Simulation summary

Within r²SCAN+DMFT at 600 K with a fixed double counting, paramagnetic, Ti3Zn2N (space group P4132) is found to have a DMFT gap in the paramagnetic phase of 0.0 eV and an effective mass enhancement from dynamical mean-field theory of 1.29.
Within r²SCAN, the (121) surface plane of Cu2SiSeS2 (space group Imm2) (remark: may be polar) is found to have a surface energy per unit area of 0.47 J m⁻².
The (103) surface of NbNiAl (space group Imma) was studied in r²SCAN, where its work function equals 4.21 eV.
Within r²SCAN+rVV10, the (110) surface plane of PdSbO4 (space group I41md) is found to have a surface energy per unit area of 1.36 J m⁻².
Within r²SCAN+rVV10, the (0001) surface plane of InGeSe3 (space group R-3) is found to have an ionization potential of 6.13 eV.
When LiLa2MoO6 (P21/c) is measured, the volume is 12.54 Å³/atom (295 K, diffraction). double perovskite LiLa2MoO6 was studied in HSE06, where its volume per atom equals 12.6 A^3/atom.
Experimentally, SbI3 (R-3) has a band gap of 2.3 eV. trigonal SbI3 was studied in r²SCAN+rVV10, where its calculated band gap equals 2.25 eV.
As measured, K2HgSnSe4 (tetragonal) has a density of 5.256 g/cm³ (calculated from X-ray cell). Within r²SCAN, K2HgSnSe4 (space group I-42m) is found to have a density of 5.10 g/cm³, an E_hull (compound itself excluded from the hull) of -12 meV per atom and a cohesive energy of the solid of 2.81 eV per atom.
Within r²SCAN, the (0001) surface plane of χ-WCo3 is found to have a surface energy per unit area of 2.81 J m⁻².
Fe3Co4Ga (space group P4/mmm) was studied in r²SCAN, where its density equals 8.56 g/cm³, its E_hull (compound itself excluded from the hull) equals 1 meV per atom, its cohesive energy of the solid equals 4.71 eV per atom and its electronic DOS g(E_F) equals 0.17 per eV per atom.
ZnTiNb2O8 (space group P2) was studied in r²SCAN+rVV10, where its calculated direct gap E_g^dir equals 3.06 eV.
SmNpO4 (space group Fddd) was studied in r²SCAN, where its density equals 9.35 g/cm³ and its E_hull (compound itself excluded from the hull) equals 5 meV per atom.
Na2CuP (space group Cmcm) was studied in r²SCAN+rVV10, where its total magnetic moment per atom equals 0.00 μ_B/atom.
Within PBEsol+DMFT at 600 K with a fixed double counting, Fe2Co3Si (space group Cmmm) is found to have a minimum of the magnetic-ion character at the VBM and at the CBM (DMFT, 0 if gapless or if the gap is set by a wide band) of 0.00 %.
The (100) surface plane of SbF3 (space group Ama2) was studied in r²SCAN+rVV10, where its surface energy per unit area equals 0.28 J m⁻².
Within GW (G₀W₀@r²SCAN), perovskite DyGaO3 (remark: 4f levels left out) is found to have a calculated band gap of 6.43 eV.
ZrP2Se6 (space group R3) was studied in HSE06, where its calculated direct gap E_g^dir equals 2.31 eV and its calculated E_g^SOC equals 2.21 eV.
Within r²SCAN, AgMg2AlS4 (space group I-42m) is found to have a total magnetic moment per atom of 0.00 μ_B/atom.
Within HSE06, Bi2Si3O9 (space group P63/m) is found to have a K_HSE06 of 46.4 GPa, a HSE06 shear modulus G of 42 GPa and a HSE06 Young's modulus of 97 GPa.
Within DD-RSH-CAM with spin-orbit coupling, Cd2GeSiP4 (space group I-4) is found to have a calculated band gap of 2.09 eV.
Within HSE06, Rb3GaF6 (space group Fm-3m) is found to have a calculated band gap of 8.26 eV.
Within r²SCAN, Cu2InGaTe4 (space group I-4) is found to have a bulk modulus B_0 of 52 GPa.
Within derived from the RPA on formation and cohesion (on r²SCAN's orbitals), LaAgO2 (space group R-3m) is found to have an E_form(RPA) normalised by the number of O atoms of -4.59 eV.
Within r²SCAN, the (110) surface plane of cubic Li3Bi is found to have a surface energy per unit area of 0.52 J m⁻².
Rb3AuGe4 (space group Pmmn) was studied in evGW0, where its calculated band gap equals 1.70 eV.
GeP2S6 (space group R3) was studied in r²SCAN+rVV10, where its total magnetic moment per atom equals 0.00 μ_B/atom.
Within r²SCAN, the (010) surface plane of FeRh6B3 (space group Cmc21) is found to have a work function of 4.58 eV.
β-B2O3 (space group Cmc21) was studied in diffusion Monte Carlo on cohesion (with LDA's fixed nodes, against r²SCAN), where its diffusion Monte Carlo correction to the cohesive energy equals -0.01 eV per atom.
Within G₀W₀@HSE06, Ba4GaSbO8 (space group Cmmm) is found to have a lowest direct QP gap from one-shot GW starting from HSE06 of 5.22 eV and a G0W0 offset of the lowest direct gap above the band gap (HSE06 starting point) of 0.00 eV.
Within r²SCAN, Mn7GeN2 (space group P4/mmm) is found to have a largest atom-resolved magnetic moment of 4.07 Bohr magnetons, a volume magnetization μ_0M of 0.24 T, a magnitude of the spin polarization at the Fermi level of 18 % and an energy of the lowest non-ferromagnetic order relative to the ferromagnetic state of -120 meV per magnetic atom.
Mg2ScSbO6 (space group R3) was studied in r²SCAN, where its total magnetic moment per atom equals 0.00 μ_B/atom.
MgCu2-type BaRh2 was studied in r²SCAN, where its ΔH_f equals -0.15 eV per atom.